DFT results

With HSE06, we obtain for rhombohedral KAsF6 [R-3, No. 148] a calculated band gap of 8.15 eV.
With r2SCAN, we obtain for tetragonal Mg4Pt5ZnGe5 [I-4, No. 82] a formation energy of -0.57 eV per atom.
With PBEsol, we obtain for orthorhombic Mo4Ni3Al5B4 [Pmmm, No. 47] a mean linear thermal expansion at 300 K in the full quasi-harmonic approximation by PBEsol of 9.0 10⁻⁶/K and a share of the positive part of the expansion at 300 K that modes with a negative Grüneisen parameter cancel, by PBEsol of 1 %.
With r2SCAN, we obtain for monoclinic HfZrO4 [Pm, No. 6] (remark: without LO-TO splitting) a highest zone-center phonon frequency of 675 cm⁻¹.
With HSE06, we obtain for Cs2TlIrBr6 [P-3m1] a calculated band gap of 2.85 eV.
Calculations on trigonal CaPbSb2Br4 [P3m1, No. 156] with r2SCAN+rVV10 yield a formation energy of -1.21 eV per atom.
With PBEsol, we obtain for rhombohedral NaZr2Te3 [R3m, No. 160] a volume of 25.5 Å³ per atom.
Calculations on tetragonal RbBrF4 [I4/mcm, No. 140] with HSE06 yield a calculated band gap of 5.15 eV.
With r2SCAN, we obtain for MgZnSi [P63mc] a density of 3.87 g/cm³ and a states at Fermi level of 0.146 per eV per atom.
With r2SCAN+rVV10, we obtain for monoclinic Ba3TiSi2O9 [C2/c, No. 15] a volume of 17.5 Å³ per atom.
With r2SCAN, we obtain for MoSi2-type HfPd2 a net magnetic moment of 0.00 μB per atom.
With r2SCAN+rVV10, we obtain for TlOCl [R-3m] a formation energy of -0.89 eV per atom.
Calculations on tetragonal Tl2CdSnSe4 [I-42m, No. 121] with r2SCAN+rVV10 yield a density of 7.12 g/cm³, an energy above competing phases of -20 meV/atom and a cohesive energy of 3.10 eV/atom. When Tl2CdSnSe4 (I-42m) is measured, the density is 7.144 g/cm³ (α, tetragonal, calculated from X-ray lattice parameters).
With r2SCAN+rVV10, we obtain for orthorhombic Cs2HfSeS2 [Cmcm, No. 63] a net magnetic moment of 0.00 μB per atom.
Calculations on orthorhombic La2Si4CN6 [Pnma, No. 62] with HSE06 yield a calculated least direct gap of 3.37 eV.
Calculations on tetragonal CsSn2Br5 [I4/mcm, No. 140] with HSE06 yield a calculated band gap of 3.09 eV. When CsSn2Br5 (I4/mcm) is measured, the optical gap is 3.3 eV (powder, diffuse reflectance).